{"compound": "Ag2CuSn", "space_group": "No. 156", "system": "external pressure of 2.5 GPa", "method": "r2SCAN meta-GGA", "lattice constant a [angstrom]": 3.041, "cell length c [angstrom]": 8.794, "density [g/cm^3]": 9.384, "average nearest-neighbor distance ⟨dNN⟩ [angstrom]": 2.722}
{"compound": "Bi2SnTe4", "system": "freestanding sheet", "method": "DFT (PBEsol)", "remark": "without LO-TO splitting", "highest-frequency Γ mode without LO–TO splitting [cm-1]": 144}
{"compound": "ordered Ga0.25Al0.75P0.75As0.25", "space_group": "No. 160", "system": "+1% [0001] uniaxial strain", "method": "MACE-MPA-0+D3(BJ) (machine-learned potential)", "mean atomic volume [Å³ per atom]": 20.9}
{"compound": "Na2O4S-V", "system": "ε_biax = +4.5% in the (001) plane", "method": "WC", "mean atomic volume [Å³ per atom]": 13.7, "experimental value": "unstrained Na2O4S (Fddd): volume = 12.67 Å³/atom (diffraction)"}
{"compound": "MnMo3P4", "space_group": "No. 187", "system": "external pressure of 7.5 GPa", "method": "DFT (PBEsol)", "mean density of states in a window of roughly ±0.2 eV centred on EF [states/eV per atom]": 0.469, "maximum spin magnetic moment on a single atom [μ_B]": 0.001}
{"compound": "Al4Ir2NiRh", "space_group": "No. 99", "method": "DFT (PBE)", "mean density of states in a window of roughly ±0.2 eV centred on EF [states/eV per atom]": 0.415}
{"compound": "CaSi2", "space_group": "Fm-3m", "method": "DFT (PBE)", "mean density of states in a window of roughly ±0.2 eV centred on EF [states/eV per atom]": 0.450}
{"compound": "Bi2LiPZn4", "space_group": "No. 123", "method": "DFT (PBEsol)", "remark": "doubtful", "mean density of states in a window of roughly ±0.2 eV centred on EF [states/eV per atom]": 0.147}
{"compound": "Al2CGeMg", "space_group": "No. 156", "method": "r2SCAN meta-GGA", "mean density of states in a window of roughly ±0.2 eV centred on EF [states/eV per atom]": 0.166}
{"compound": "AlO4Ta", "space_group": "No. 65", "method": "DFT (PBEsol)", "mean atomic volume [Å³ per atom]": 10.4, "experimental value": "AlO4Ta (C2/m): volume = 11.73 Å³/atom (diffraction)"}
{"compound": "AlGa2O6Sc", "space_group": "No. 146", "system": "ε_biax = -2.25% in the (0001) plane", "method": "GW (G0W0 from PBE)", "calculated direct band gap [eV]": 6.602}
{"compound": "ZrNiAl-type AlPdY", "system": "ε_biax = -2% in the (11-20) plane", "method": "DFT (PBEsol)", "mean density of states in a window of roughly ±0.2 eV centred on EF [states/eV per atom]": 0.709}